Calculated properties

Within DFT-r2SCAN, NiAs-type RhTe is found to have a room-temperature resistivity of 25.1 μΩ cm.

LuRh3C in Pm-3m was studied in DFT-PBEsol, where its room-temperature resistivity equals 29.6 μΩ cm.

Ca2Pt2Al in Immm was studied in DFT-PBEsol, where its room-temperature resistivity equals 12.9 μΩ cm.

LiNi2P2 in I4/mmm was studied in DFT-PBEsol, where its room-temperature resistivity equals 19.1 μΩ cm.

Hf2Nb4Ag in I4/mmm was studied in DFT-PBEsol, where its room-temperature resistivity equals 38.8 μΩ cm.

Within DFT-r2SCAN, RbY3S4 in R-3m is found to have a room-temperature resistivity of 80.0 μΩ cm.

BaSr3Pt2 in R3m was studied in DFT-PBEsol, where its room-temperature resistivity equals 29.8 μΩ cm.

CoPtBe2 in Fm-3m was studied in DFT-r2SCAN, where its room-temperature resistivity equals 2.9 μΩ cm.

Within DFT-PBEsol, MgIr4GaAl2 in P4/mmm is found to have a room-temperature resistivity of 2.1 μΩ cm.

HfTe in P4/nmm was studied in DFT-r2SCAN, where its room-temperature resistivity equals 84.5 μΩ cm.

NiAs-type ScTe in P63/mmc was studied in DFT-r2SCAN, where its room-temperature resistivity equals 43.8 μΩ cm.

Within DFT-r2SCAN, MgIr4Al3 in Im-3m is found to have a room-temperature resistivity of 1.6 μΩ cm.

Ti2CN in R-3m was studied in DFT-r2SCAN, where its room-temperature resistivity equals 13.0 μΩ cm.

LiBaSn3 in I4mm was studied in DFT-PBEsol, where its room-temperature resistivity equals 29.1 μΩ cm.

Experimentally, ThS (Fm-3m) has a resistivity of 20 μΩ cm (polycrystal, 295 K, approximate value). ThS in P63/mmc was studied in DFT-r2SCAN, where its room-temperature resistivity equals 25.8 μΩ cm.

Li3Al2 in R-3m was studied in DFT-r2SCAN, where its room-temperature resistivity equals 10.5 μΩ cm.

Within DFT-PBEsol, CaMg2Ag4 in I4/mmm is found to have a room-temperature resistivity of 7.8 μΩ cm.

Lu3NiGa5 in P-62m was studied in DFT-r2SCAN, where its room-temperature resistivity equals 27.9 μΩ cm.

CsRh2As2 in I4/mmm was studied in DFT-PBEsol, where its room-temperature resistivity equals 22.3 μΩ cm.

ThGeSe in I4/mmm was studied in DFT-PBEsol, where its room-temperature resistivity equals 27.9 μΩ cm.

Within DFT-r2SCAN, CaRhHgH in P-6m2 is found to have a room-temperature resistivity of 11.2 μΩ cm.

Within DFT-r2SCAN, TiCuGa2 in P4/mmm is found to have a room-temperature resistivity of 12.7 μΩ cm.

Within DFT-r2SCAN, Ru3B4 in P63/mmc is found to have a room-temperature resistivity of 6.2 μΩ cm.

Pd2CuIn in P4/mmm was studied in DFT-PBEsol, where its room-temperature resistivity equals 6.8 μΩ cm.

TiBeGe in P63/mmc was studied in DFT-r2SCAN, where its room-temperature resistivity equals 18.5 μΩ cm.

Within DFT-PBEsol, InThTe in P4/nmm is found to have a room-temperature resistivity of 20.1 μΩ cm.

Within DFT-r2SCAN, B11 TiAg is found to have a room-temperature resistivity of 10.4 μΩ cm.

CaCu5-type SrCu5 was studied in DFT-r2SCAN, where its room-temperature resistivity equals 10.4 μΩ cm.

CuTe in R-3m was studied in DFT-r2SCAN, where its room-temperature resistivity equals 26.6 μΩ cm.

Sr2Mg3Ga5 in C222 was studied in DFT-r2SCAN, where its room-temperature resistivity equals 19.1 μΩ cm.

La3SiBr3 in Pm-3m was studied in DFT-r2SCAN, where its room-temperature resistivity equals 42.0 μΩ cm.

half-Heusler MgPtSb in F-43m was studied in DFT-r2SCAN, where its room-temperature resistivity equals 11.7 μΩ cm.